compound  space group  functional  remark  result  experiment
Ag3In  P6_3/mmc, No. 194  DFT (r2SCAN)  -  resistivity at 300 K of a square wire 8 nm wide in r2SCAN 15.7 μΩ cm  -
Ho2CuSb4  P42/nmc  DFT-PBEsol  -  energy to lift an f electron into the empty bands, in the Hubbard-I limit 5.8 eV  -
half-Heusler LiCdP  F-43m, No. 216  hybrid DFT (HSE06)  without LO-TO splitting  highest zone-center phonon frequency 288 cm-1  -
Ba2CdTe3  Pnma  r²SCAN+rVV10  -  mean electron effective mass 0.44 m_e  -
Na2TlYO4  P2/m, No. 10  DFT (r2SCAN)  -  volume 13.6 Å³/atom  -
KLuZnTe3  Cmcm  r²SCAN+rVV10  -  formation energy -1.22 eV/atom  -
RbB2F7  P1, No. 1  DFT (r2SCAN)  -  electronic permittivity 1.79  -
LiSc(CN2)2  C2/m, No. 12  PBEsol, of the electrons alone  -  refractive index 2.129; birefringence 0.852  -
Sr2GeO4 (strontium orthogermanate)  Pna2_1, No. 33  DFT (r2SCAN)  -  theoretical band gap 4.32 eV  -
LiTlHPO3  P3, No. 143  r²SCAN+rVV10  -  volume 15.1 Å³/atom  LiTlHPO3 (C2): volume = 13.84 Å³/atom (diffraction)
ZrNbC2  P6_3/mmc, No. 194  DFT-PBEsol  -  logarithmic mean energy of the phonons that couple 31.5 meV; London penetration depth without defects 74 nm; coherence length without defects 7 nm; spread of the superconducting gap over the Fermi surface 19 %; product of λ and the phonons' mean square energy 2165 meV²  -
CsI3  Pnma  DFT (r2SCAN)  -  formation energy -0.96 eV/atom  formation enthalpy = -361 kJ/mol (orthorhombic)
CsNaPb2Te3  R3m, No. 160  DFT (r2SCAN)  -  static dielectric constant 35.8  -
Ca2Mg3Zn  P63/mmc  DFT (r2SCAN)  -  density 2.35 g/cm³; energy above competing phases 19 meV/atom; cohesive energy 1.95 eV/atom; states at Fermi level 0.56 per eV per atom  -
Sc3Ga5O12  P2_1, No. 4  an optimally tuned hybrid with spin-orbit coupling  -  theoretical band gap 6.10 eV  -
LuPdGe  P-62m, No. 189  DFT (r2SCAN)  -  width of the hyperbolic range of photon energy 0.00 eV; chroma C* 2; lightness L* 70; redness a* 0.00; yellowness b* 2; least plasma energy over polarisations 3.35 eV  -
AsPTe2I2  P3m1, No. 156  DFT (r2SCAN)  -  hole mass in the heaviest direction 0.81 mₑ; holes' distance to the next band at their edge 0.26 eV; electrons' least distance to the next band, among the states near their edge 0.23 eV; holes' least distance to the next band, among the states near their edge 0.08 eV; mean hole mass within the layers in r2SCAN 0.47 mₑ  -
LiMgAlSe3  Cm, No. 8  a calculation of effective masses (r²SCAN on HSE06's structure, without spin-orbit coupling)  -  hole mass in the lightest direction 0.43 mₑ; hole mass in the heaviest direction 6.97 mₑ; holes' distance to the next band at their edge 0.74 eV; electrons' least distance to the next band, among the states near their edge 1.26 eV; holes' least distance to the next band, among the states near their edge 0.47 eV  -
AsSeI  P2_1/c, No. 14  r²SCAN+rVV10  -  lowest optical vibration at Γ 25 cm⁻¹; highest vibration at Γ, with the longitudinal shift 268 cm⁻¹; mean frequency of the polar vibrations 84 cm⁻¹  -
Be4SbI5  Pmm2  r²SCAN+rVV10  -  formation energy -0.40 eV/atom  -
Ag2ZrCl6  P-31m, No. 162  hybrid DFT (HSE06)  -  theoretical least direct gap 3.71 eV  -
RbKCeTeO6  R3  r²SCAN+rVV10  -  volume 17.3 Å³/atom  -
AgBi3O4Cl2  Amm2, No. 38  DFT (r2SCAN)  -  theoretical band gap 2.16 eV  -
AgBiS2  R-3m  r²SCAN+rVV10  -  net magnetic moment 0.00 μB/atom  -
LiBaP  P6_3/mmc, No. 194  hybrid DFT (HSE06)  -  theoretical least direct gap 1.69 eV  -
La2MgZrO6  P21/c  DFT (r2SCAN)  -  energy above competing phases 11 meV/atom  -
LaCuGeTe2Se  Cmcm  r²SCAN+rVV10  -  net magnetic moment 0.00 μB/atom  -
KBF4 (potassium tetrafluoroborate)  Cmcm, No. 63  r²SCAN+rVV10  -  volume 15.1 Å³/atom  KBF4 (Pnma): volume = 11.61 Å³/atom (diffraction)
Na2O2 (sodium peroxide)  Cmce, No. 64  r²SCAN+rVV10  -  formation energy -1.22 eV/atom  Na2O2 (P-62m): formation enthalpy = -510.9 kJ/mol (298 K)
PrAgAs2  Pnma, No. 62  DFT-PBEsol  -  mean linear thermal expansion at 300 K in the full quasi-harmonic approximation by PBEsol 12.9 10⁻⁶/K; share of the other modes' expansion at 300 K that stiffening modes cancel, by PBEsol 1 %; mismatch with 21 × 10⁻⁶/K of the mean linear thermal expansion at 300 K by PBEsol 8.9 10⁻⁶/K  -
LaTaO4  Cmc21  DFT (r2SCAN)  -  electronic permittivity 4.69; lowest optical vibration at Γ 53 cm⁻¹; highest vibration at Γ, with the longitudinal shift 851 cm⁻¹; mean frequency of the polar vibrations 120 cm⁻¹  LaTaO4 (monoclinic P21/c): electronic permittivity = 4.63 (ceramic, 300 K, infrared reflectivity fit)
Lu2WMoN6  Pc, No. 7  hybrid DFT (HSE06)  -  theoretical band gap 2.17 eV  -